First-principles data

Task: estimate the HSEsol result for a 2D form of elemental silicon.
Answer: E_vac − EF 4.68 eV

Q: What does DFT-PBEsol give for AlInN2 (space group #160)?
A: The computed band-gap energy is 0.81 eV.
In the lab, Al0.5In0.5N (alloy, wurtzite, P63mc) shows an optical gap of 2.56 eV (film, sputtered on sapphire, degenerate n-type 10^20-10^21 cm-3, Burstein-Moss shifted).

Task: estimate the rev-vdW-DF2 result for AlBN2 (space group #38).
Answer: unit cell dimension a 11.59 angstrom, b lattice parameter 5.976 angstrom, unit-cell edge length c 4.767 angstrom, density 2.648 g/cm³ and mean nearest-neighbour distance 1.543 angstrom

Q: What does DFT-PBEsol give for SnPbSeTe (space group #123) (uniaxial strain ε = +2% along [110])?
A: The unit cell dimension a is 4.449 angstrom, the unit-cell edge length c is 6.193 angstrom, the density is 7.215 g/cm³, the mean nearest-neighbour distance is 3.096 angstrom, the minimum first-shell distance around Pb is 3.096 angstrom and the largest Pb–ligand distance in the first coordination shell is 3.178 angstrom.

Q: What does DFT-PBE give for beta-dimagnesium silicide?
A: The ΔEf is -0.15 eV atom⁻¹.
Experimentally, Mg2Si (Fm-3m) has a formation enthalpy of -67 kJ/mol.

Task: estimate the PW91 result for wurtzite ZnS (space group P63mc).
Answer: lowest q = 0 optical phonon frequency ν_opt (minus sign if imaginary) 84.27 1/cm

Q: What does GW (G0W0@PBE) give for orthorhombic barium dichloride (space group #62)?
A: The computed band-gap energy is 7.31 eV.

Q: What does DFT-PBEsol give for Zr6CN5 (space group #10) (+3.6% strain along [100], no Poisson relaxation)?
A: The average DOS within approximately ±0.4 eV of the Fermi level is 0.309 states/eV per atom, the strain energy is 21.12 meV per atom and the σ_uniaxial (tensile > 0) is 15.42 GPa.

Task: estimate the DFT-PBEsol result for Zn3HgCdS5 (space group #160) (-2.25% biaxial (11-20) strain at constant perpendicular cell length).
Answer: harmonic mean of the directional hole effective masses 0.417 mₑ, strain energy 12.26 meV per atom and mean in-plane normal stress in the tension-positive convention -3.999 GPa

Q: What does DFT-PBE give for PbCaF4 (space group #166)?
A: The lowest q = 0 optical phonon frequency ν_opt (minus sign if imaginary) is 80.27 1/cm.

Task: estimate the DFT-PBEsol result for TaNb3C2N2 (space group Pmm2) (-2.25% biaxial strain in the (100) plane) (remark: doubtful: the k-mesh, or the interpolation on it, may be too coarse).
Answer: average DOS within approximately ±0.2 eV of the Fermi level 0.438 states/eV per atom

Q: What does DFT-PBEsol give for 8H-carborundum (biaxially strained by +1% in the (0001) plane)?
A: The unit cell dimension a is 3.110 angstrom, the unit-cell edge length c is 20.09 angstrom, the density is 3.164 g/cm³, the mean nearest-neighbour distance is 1.891 angstrom, the minimum first-shell distance around C is 1.890 angstrom and the largest C–ligand distance in the first coordination shell is 1.901 angstrom.
Experimentally, unstrained SiC (6H, P63mc) has a density of 3.217 g/cm³ (X-ray). Experimentally, unstrained SiC (8H, P63mc) has a = 3.078, c = 20.108 Å.